Computed values

According to HSE06, Ba2CoAgN2 in Pmmm, no. 47 (remark: doubtful) has a computed VBM–CBM gap of 0.60 eV.
According to TASK, α-MoTe2 ([1-100]–[0001] shear strain: +6.75%) has a computed VBM–CBM gap of 1.06 eV. In experiments on unstrained MoTe2 (2H, P63/mmc), the band gap is 1.0 eV (indirect, bulk).
According to LDA, 4H-Ag ([1-100]–[11-20] shear strain: +4.5%) has a computed VBM–CBM gap of 0.00 eV. Experimentally, unstrained Ag (Fm-3m) has a band gap of 0 eV (a metal, no gap).
At the HSE06 level, Mg5Cd in Amm2, no. 38 (at the lattice parameters of Mg5In) shows a computed VBM–CBM gap of 0.00 eV.
At the optPBE-vdW level, Hf3NbN4 in C2/c shows a computed VBM–CBM gap of 0.00 eV.
At the HSEsol level, BaPd2Sb2 in I4/mmm, no. 139 shows a computed VBM–CBM gap of 0.00 eV.
At the N12 level, AuSbAs in P2_13, no. 198 (at p = 4 GPa) shows a computed VBM–CBM gap of 0.00 eV.
According to SCAN+rVV10, Hf3TiC2Se2 in P-3m1, no. 164 (at the lattice parameters of Hf3TiC2S2) has a computed VBM–CBM gap of 0.00 eV.
At the r2SCAN+rVV10 level, Pb4Ga4GeS12 in P-421c (+3.6% biaxial strain in the (001) plane) shows a computed VBM–CBM gap of 2.70 eV. When unstrained Pb4Ga4GeS12 (P-421c) is measured, the band gap is 2.35 eV (optical spectrum).
According to HSE06, BaHfPb2O6 in P4mm, no. 99 has a computed VBM–CBM gap of 1.44 eV.
At the MN12-SX level, HfTa2SiC4 in P3m1 (on the lattice of HfTi2SiC4) shows a computed VBM–CBM gap of 0.00 eV.
According to r²SCAN, SnGe3Si6 in I-4m2, no. 119 has a computed VBM–CBM gap of 0.49 eV.
According to HSE06, BaMn2Pb2 in I4/mmm has a computed VBM–CBM gap of 0.00 eV.
At the r2SCAN+rVV10 level, layered perovskite Sr2MoO4 in I4/mmm, no. 139 ([110]–[001] shear strain: +2.4%) shows a computed VBM–CBM gap of 0.00 eV. As measured, unstrained Sr2MoO4 (I4/mmm) has a band gap of 0 eV (a metal, no gap).
According to HSE12s+SOC, Ba4SbO6 in R-3c, no. 167 has a computed VBM–CBM gap of 0.00 eV.
At the HSE06 level, Ni4Sn in R-3m, no. 166 (at the lattice parameters of Cu4Sn) (remark: doubtful: the cell isn't fully relaxed) shows a computed VBM–CBM gap of 0.00 eV.
According to optB88-vdW, CO2 in Pbcn, no. 60 (at p = 4 GPa) has a computed VBM–CBM gap of 6.75 eV.
According to PBEsol, Si7C in Pmm2, no. 25 (at the lattice parameters of Ge7C) has a computed VBM–CBM gap of 0.00 eV.
According to HSE06, CaMn2Sb2 in P-3m1, no. 164 (at the lattice parameters of CaMn2Bi2) has a computed VBM–CBM gap of 0.00 eV.
At the CAM-B3LYP level, Cs2PdS2 in Immm, no. 71 shows a computed VBM–CBM gap of 5.38 eV.
According to HSE06, UAgSi in P63/mmc has a computed VBM–CBM gap of 0.00 eV.
According to HSE06, SrCu2O3 in Pmmn (at 10 GPa) has a computed VBM–CBM gap of 0.00 eV.
At the mTASK level, Xe in Im-3m, no. 229 shows a computed VBM–CBM gap of 11.23 eV. In experiments on Xe (fcc, Fm-3m), the band gap is 9.3 eV.
At the optPBE-vdW level, Cu4Al3 in Immm, no. 71 shows a computed VBM–CBM gap of 0.00 eV. When Cu4Al3 (monoclinic) is measured, the band gap is 0 eV (metallic, no gap).
At the PBEsol level, CaRhFeAsP in Imm2, no. 44 (remark: doubtful: it relaxed to a cell whose proportions differ from the given one's by over 8%) shows a computed VBM–CBM gap of 0.00 eV.
At the r²SCAN level, La10Ag8ZnAu in I4/mmm, no. 139 shows a computed VBM–CBM gap of 0.00 eV.
At the HISS level, MnFe8Pd2Ni in Pmm2, no. 25 (-1.2% [001] uniaxial strain) shows a computed VBM–CBM gap of 0.00 eV.
At the B1WC level, Sc2AlGaN4 in Pm, no. 6 (at p = 20 GPa) shows a computed VBM–CBM gap of 2.72 eV.
At the HSE06 level, ScPbIO6 in P312 shows a computed VBM–CBM gap of 3.33 eV.
According to LDA, AlLuO3 in R-3c, no. 167 has a computed VBM–CBM gap of 3.31 eV.
At the HSE06 level, Zn2In2GaGe in P1, no. 1 ((001) biaxial strain, ε = +1.6%) shows a computed VBM–CBM gap of 0.00 eV.
At the PBEsol level, PbSi3CGe3 in P3m1 shows a computed VBM–CBM gap of 0.00 eV.